First-principles data

K2CaCl4 (space group C2/m) by DFT (PBEsol) (remark: doubtful) → average electron effective mass 0.45 mₑ
Mg3ZnO4 (space group Pmmm) by r2SCAN meta-GGA → mean phonon thermal conductivity κ<sub>ph</sub> at a temperature of 300 K 20.85 W/m-K, lattice thermal conductivity (κ<sub>xx</sub> + κ<sub>yy</sub> + κ<sub>zz</sub>)/3 at 300 K with one isotope per element 21.61 W/m-K
NbRu4Ti2W (space group P4/mmm) by r²SCAN+D3(BJ) → average volume per atom 15 A^3/atom
CaCuPN (space group P4/nmm) by OFR2 → average volume per atom 14 A^3/atom
CdHg<sub>3</sub>ZnTe<sub>5</sub> (space group Imm2), pressurized to 2 GPa by DFT-LDA (remark: doubtful: the gap is so narrow that the bands may be crossed or inverted) → calculated bandgap energy 0.0 eV
RbKPdBr<sub>4</sub> (space group Pmmm), [001]–[100] shear strain: +2.25% by DFT (PBEsol) (remark: doubtful) → ⟨ε<sub>∞</sub>⟩ 3.124, zero-frequency electronic refractive index (directional average) 1.767
Cs<sub>2</sub>HfF<sub>6</sub> (space group P-3m1) by optB88-vdW → average volume per atom 19 A^3/atom [measured: volume = 19.65 Å³/atom (diffraction)]
hexagonal FeGe (space group P6/mmm) by DFT-LDA → magnetic moment per atom 0.8 μB/atom [measured: FeGe (cubic B20, P213): saturation moment per atom = 0.5 μB]
GaAl<sub>3</sub>P<sub>2</sub>Sb<sub>2</sub> (space group P-4m2), +1% uniaxial deformation along [001] by DFT (PBEsol) → strain energy per atom 0.467 meV atom⁻¹, σ (uniaxial, tension positive) 0.623 GPa
Be2PdO4 (space group Cmmm) by RPA@r²SCAN → heat of formation -1.4 eV per atom
In<sub>3</sub>P<sub>2</sub>As (space group Pmn2<sub>1</sub>) by DFT (PBEsol) → bulk elastic modulus 63 GPa
LiCdInSe<sub>3</sub> (space group Cm), (001) biaxial strain, ε = +1.2% by r2SCAN meta-GGA → ε(0) 9
Ta<sub>2</sub>Nb<sub>3</sub>Mn (space group R-3m) by SOGGA → average volume per atom 17 A^3/atom
NaRhS<sub>2</sub> (space group P-3m1), +2% uniaxial deformation along [11-20] by PBE0 → calculated bandgap energy 2.7 eV
HfPd<sub>2</sub>Cu (space group I4/mmm) by WC → D(E) averaged from about 0.2 eV below to about 0.2 eV above E<sub>F</sub> 0.375 states/eV per atom, avg. Fermi velocity v<sub>F</sub> 5.395 10⁵ m/s
CsCl-type FeSi, (001) biaxial strain, ε = +2% by DFT-LDA → calculated bandgap energy 0.0 eV [measured: unstrained FeSi (P213): band gap = 0.06 eV (electrical transport)]